- LaScPt2Zn [I-4m2], +3% biaxial strain in the (001) plane, other dimensions held: DFT-LDA computed band gap 0.00 eV
- Ac1 Cl1 S1 [F-43m]: HSE12 computed band gap 5.09 eV
- Mg1 Pb3 Se2 Te2 [R3m], (10-10) plane strained biaxially by -1%: r2SCAN meta-GGA computed band gap 0.81 eV
- Se7 Ta1 Y3 [Cmcm]: DD-PBE0 computed band gap 0.92 eV
- moissanite-6H (silicon carbide), (10-10) plane strained biaxially by -1%: DFT (PBEsol) computed band gap 1.84 eV [experiment: unstrained SiC (6H, P63mc): band gap = 3.0 eV (UV-Vis-NIR transmission)]
- Ag1 Ga2 Zr1 [P4/mmm], (001) plane strained biaxially by +1.5%: sX-LDA computed band gap 0.00 eV
- Bi1 C1 O3 [R-3m]: DFT-LDA computed band gap 1.57 eV
- In2 N7 Sc2 Y3 [I4/mmm]: rVV10 computed band gap 0.36 eV
- Ca3Zn5S7Se [P3m1]: HSE06 hybrid DFT computed band gap 2.45 eV
- Ga2 Mg1 N4 Pb1 [Pmm2]: HSE12 computed band gap 1.40 eV
- N1 Sb1 Te1 [P2_1/c]: optB88-vdW (remark: doubtful: the cell isn't fully relaxed) computed band gap 0.71 eV
- Al1 Rh3 [Pm-3m], lattice parameters set to Rh3Ga values: HSEsol+SOC computed band gap 0.00 eV
- ZrNiGe half-Heusler, (001) plane strained biaxially by +1.5%: DD-RSH-CAM computed band gap 0.37 eV
- AgInGa [Ima2], on the lattice of AgInSn: r2SCAN meta-GGA computed band gap 0.00 eV
- Cu2 S1 Te1 [R3m]: revTPSS computed band gap 0.00 eV
- PbSiN2 [I-42d]: HSE06 hybrid DFT computed band gap 0.96 eV